Simulation summary

KFeF3 (Ibam) / r²SCAN+U / V/N: 14.0 Å3/atom; vs experimental value: KFeF3 (Pm-3m): volume = 13.98 Å³/atom (diffraction)
AlIrO4 (Cmmm) / time-dependent r²SCAN / position of the main maximum of −Im(1/ε) in TD-DFT: 29.5 eV
TcSeS (F-43m) / DFT-r2SCAN / V/N: 19.0 Å3/atom
BaLa2PtO5 (P4/mbm), element: Ba / r²SCAN, harmonic / r2SCAN frequency of the lowest optical mode at Γ (negative values denote imaginary frequencies): 72 cm-1 / highest zone-centre mode frequency from r²SCAN, neglecting LO–TO splitting: 692 cm-1 / DFT (r2SCAN) frequency of the lowest-lying period-doubling lattice mode (imaginary taken as negative): 51 cm-1 / largest imaginary phonon frequency (r2SCAN, given as negative, 0 if none): 0 cm-1 / r²SCAN maximum phonon frequency ω_max: 693 cm-1 / r2SCAN phonon frequency averaged over all modes: 255 cm-1
CaMgSi (F-43m) / r²SCAN+rVV10 / wavenumber of the lowest optical phonon at the Γ point: 233 cm-1 / highest zone-centre phonon wavenumber with the longitudinal-optical (LO) correction: 327 cm-1
InAsO4·H2O (P-1) / r²SCAN+rVV10 / ΔE_f: -1.47 eV/atom
AgNO3 (R3c) / DFT-r2SCAN / ΔE_f: -0.30 eV/atom; vs experimental value: AgNO3 (Pbca): formation enthalpy = -124.39 kJ/mol, or -0.25784 eV/atom (298.15 K)
B4P4N4Se3 (C2/m) / DFT-HSE06 / calculated direct band gap: 2.99 eV
Cs2CaSnCl6 (Fm-3m) / the Bethe-Salpeter equation (on r²SCAN's bands) / E_b^BSE (lowest singlet exciton): 0.809 eV / splitting between the lowest singlet and the lowest bright exciton: 0.000 meV / total oscillator strength per unit volume of the lowest-energy bright exciton: 5.61 per nm³ / ΔE_ST: 1062.5 meV
ThSnSe (P4/nmm) / DFT-PBEsol / line resistivity at 8 nm linewidth and 300 K (square cross-section): 31.4 micro-ohm cm
Hg(SeCN)2 (P2_1/c) / r²SCAN+D4 / calculated density: 4.54 g/cm³ / energy above the convex hull of competing phases: 459 meV atom⁻¹
LiSc2In (Fm-3m) / DFT-r2SCAN / ΔE_f: -0.31 eV/atom
NiRhIr (Imm2) / DFT-PBEsol / calculated density: 15.41 g/cm³ / DOS at E_F: 1.31 per eV per atom
tetradymite (Bi2Te2S) / DFT-HSE06 / calculated bandgap: 1.00 eV; vs experimental value: band gap = 0.22 eV (polycrystal, from the Seebeck coefficient against temperature)
Ba2Sr2Sn3Si (Imm2) / anisotropic Eliashberg theory in r²SCAN / T_c (anisotropic Eliashberg, r2SCAN): 0.0 K
beta-CdIn2Se4 (I-4) / r²SCAN, of the electrons alone, at long wavelengths / Δn: 0.012 / n: 2.592
BaMgSi (Pnma) / r²SCAN+rVV10, averaged at 300 K / average hole effective mass: 0.36 m0
Heusler LuPd2In / DFT-r2SCAN / net spin moment: 0.00 Bohr magnetons per atom
Sc4H7 (P-43m) / DFT-r2SCAN / calculated density: 2.87 g/cm³ / energy above the convex hull of competing phases: 11 meV atom⁻¹ / cohesive energy: 3.65 eV/atom / DOS at E_F: 0.19 per eV per atom
Na3LuF6 (Ia-3) / DFT-r2SCAN / calculated bandgap: 6.15 eV
ZrBeB (P-6m2) / DFT-PBEsol / V/N: 11.5 Å3/atom
2H-LiTaS2 (P63/mmc) / DFT-r2SCAN / bulk elastic modulus: 89 GPa
SrHg3Bi (I4mm) / DFT-r2SCAN / calculated density: 9.90 g/cm³ / cohesive energy: 1.47 eV/atom / DOS at E_F: 0.19 per eV per atom
LaCuGa (P-6m2) / DFT-r2SCAN / net spin moment: 0.00 Bohr magnetons per atom